Computed values

According to MACE-MPA-0 (machine-learned potential), B-type Sc₂O₃ (+4.5% [001] uniaxial strain) has a cell volume per atom of 12 A^3/atom. Experiment gives unstrained Sc2O3 (Ia-3) a volume of 11.92 Å³/atom (diffraction).
At the PBEsol level, TiZrCa₂O₆ [#123] shows a cell volume per atom of 13 A^3/atom.
At the PET-OMat-S (machine-learned potential) level, TaYBa₂F₁₂ [#21] (+1% [010] uniaxial strain) shows a strain energy per atom of 0.193 meV atom⁻¹ and a σ (uniaxial, tension positive) of 0.375 GPa.
At the MACE-MPA-0 (machine-learned potential) level, Hg₄SSeTe₂ [#156] (remark: without LO-TO splitting) shows a maximum zone-center phonon frequency (no LO-TO splitting) of 222 cm^-1.
At the GW (G0W0@PBE) level, rutile MgF₂ [#136] (biaxially strained by +1.5% in the (001) plane) shows a calculated energy band gap of 11.0 eV. Experiment gives unstrained MgF2 (P42/mnm) an optical gap of 11.8 eV (single crystal).
At the PBE+U level, WGdC₂ [#62] shows a cell volume per atom of 13 A^3/atom.
At the PBEsol level, SnPdAg₂ [#156] shows an average v_F of 6.932 10⁵ m/s.
At the B3LYP level, Ti₂SnBaO₆ [#38] shows a calculated direct band gap of 2.703 eV.
At the vdW-DF level, GaInAg₂O₄ [#12] (remark: doubtful) shows a harmonic average of the effective mass of holes over crystal directions of 0.837 mₑ.
At the PBE level, Fe₂Zr₃SiP₂ [#63] shows a lattice parameter along the a axis of 3.785 angstrom, a cell length b of 10.03 angstrom and a unit-cell edge length c of 12.76 angstrom.
According to mBJ, AlGe₂TaO₆ [#225] has a CBM effective mass of 0.33 mₑ.
At the MACE-MPA-0 (machine-learned potential) level, HgCd₂MgS₄ [#1] (67% unlike-species pairs, P1 ordering) shows a Hill-averaged shear modulus G_H of 14.76 GPa, an E_Hill of 40.30 GPa, a maximum phonon frequency at Γ (simulation cell) of 316.6 cm^-1, a relative energy E_rel (reference: Cm ordering) of -0.784 meV atom⁻¹, a ν (Hill average) of 0.365 and a longitudinal wave velocity of the polycrystalline aggregate of 3.856 km s⁻¹.